Calculated properties

Compound & Space group & Case & Functional & Remark & Result & lab value \\
\hline
Al4C2SSe & I-4, No. 82 & - & DFT (PBEsol) & without LO-TO splitting & highest Γ-point phonon frequency 757 cm⁻¹ & - \\
TiV2CN2 & P-3m1, No. 164 & - & PET-OMAD-S (machine-learned potential) & - & second-order elastic constant C44 173.5 GPa; Hill-averaged Poisson ratio 0.258; vL (polycrystal) 8.967 km s⁻¹; polycrystalline transverse sound velocity 5.119 km s⁻¹; Debye temperature ΘD from the average sound velocity 818.9 K & - \\
pyrite-type SiN2 & - & - & HSE06+BSE & - & Eb^exc of the direct-exciton ground state 0.344 eV; n at 589 nm including e–h interaction 2.321 & - \\
Ti2TaIr & P42/mmc & - & DFT (LDA) & - & electronic density of states near the Fermi level (within about 0.2 eV) 1.030 states/eV per atom & - \\
SrMgAg2In2 & P-3m1, No. 164 & [1-100], [0001] shear strain component = +1.5% & PET-MAD-S 1.6 (machine-learned potential) & - & strain energy 0.237 meV/atom; shear stress τ 0.194 GPa & - \\
HfAgZn & P-6m2 & - & DFT (PBEsol) & - & phonon contribution to the basal-plane electrical resistivity at room temperature 52.97 μΩ-cm; c-axis ρe-ph at room temperature 13.96 μΩ-cm; electron-phonon coupling constant λ 0.549; electronic mean free path at room temperature 4.513 nm & - \\
LaScPS & R3m, No. 160 & at the lattice parameters of LaYPS & DFT (PBEsol) & - & electronic density of states near the Fermi level (within about 0.2 eV) 0.404 states/eV per atom; mean Fermi velocity ⟨vF⟩ 5.675 10⁵ m/s; directionally averaged bare plasma frequency 4.197 eV; intraband plasma frequency ωp (E ∥ ab) 4.151 eV; ωp ∥ c 4.288 eV; directionally averaged resistivity–mean free path product 17.61 10⁻¹⁶ Ω m² & - \\
NaSbSe2 & R-3m, No. 166 & (11-20) plane strained biaxially by -1.5% & MS0 & - & strain energy 3.688 meV/atom; mean in-plane stress σ∥ (positive = tensile) -1.362 GPa & - \\
Ti3VAl2N2 & P3m1, No. 156 & - & DFT (PBEsol) & - & electrical resistivity at 300 K 28 μΩ-cm & - \\
Ca2VI6 & P-31m & - & vdW-DF2 & - & max. Γ phonon freq. (computed cell) 190.3 cm⁻¹; maximum local spin moment 2.635 μ_B & - \\
Si2CSn & Fmm2, No. 42 & (001) plane strained biaxially by +3.6% & PET-MAD-S 1.6 (machine-learned potential) & - & V/N 19 A^3/atom & - \\
ordered Sn0.5Ge1.5C & P3m1, No. 156 & (0001) plane strained biaxially by +0.8% & r2SCAN+D3(BJ) & - & electronic density of states near the Fermi level (within about 0.2 eV) 0.112 states/eV per atom & - \\
Rb4HClBr2 & P2/m, No. 10 & at the lattice parameters of K4HClBr2 & hybrid DFT (HSE06) & - & calculated band-gap energy 5.0 eV & - \\
RbLiS & P-6m2, No. 187 & - & DFT (r2SCAN) & - & ΔHf -1.3 eV per atom & - \\
Ni2In2Sb & P-3m1, No. 164 & - & MACE-MPA-0 (machine-learned potential) & without LO-TO splitting & highest Γ-point phonon frequency 183 cm⁻¹ & - \\
VNi2Sn & Fm-3m, No. 225 & at the lattice parameters of NbNi2Sn & DFT (r2SCAN) & - & total magnetic moment per atom 0.6 μB per atom & - \\
TaPtSi & Pnma, No. 62 & - & DFT (r2SCAN) & - & Debye temperature ΘD from the average sound velocity 317.8 K & Debye temperature = 318 K (polycrystal, calorimetric, low-temperature specific heat) \\
FrCsAgInCl6 & F-43m, No. 216 & - & r2SCAN+D3(BJ) & - & ΔHf -1.7 eV per atom & - \\
In2AsN & P4/mmm, No. 123 & - & DFT (r2SCAN) & - & electronic density of states near the Fermi level (within about 0.4 eV) 0.411 states/eV per atom; max. Γ phonon freq. (computed cell) 262.0 cm⁻¹ & - \\
molybdenum monoarsenide & P-6m2, No. 187 & -3% axial strain in the [0001] direction & hybrid DFT (HSE06) & - & calculated band-gap energy 0.0 eV & - \\
HfPtSi & F-43m, No. 216 & +1% axial strain in the [001] direction & PBE0 & - & calculated band-gap energy 2.5 eV & - \\
Ni8Sn & I4/mmm, No. 139 & (001) plane strained biaxially by -1.5% & HSE03 & - & calculated band-gap energy 0.0 eV & - \\
CsLaMo2O8 & P-3m1, No. 164 & - & DFT (PBEsol) & - & ΔHf -2.5 eV per atom & - \\
HfPtCu2 & P4/mmm & - & BEEF-vdW & - & lowest zone-center optical phonon frequency (negative if imaginary) 76.28 cm⁻¹ & - \\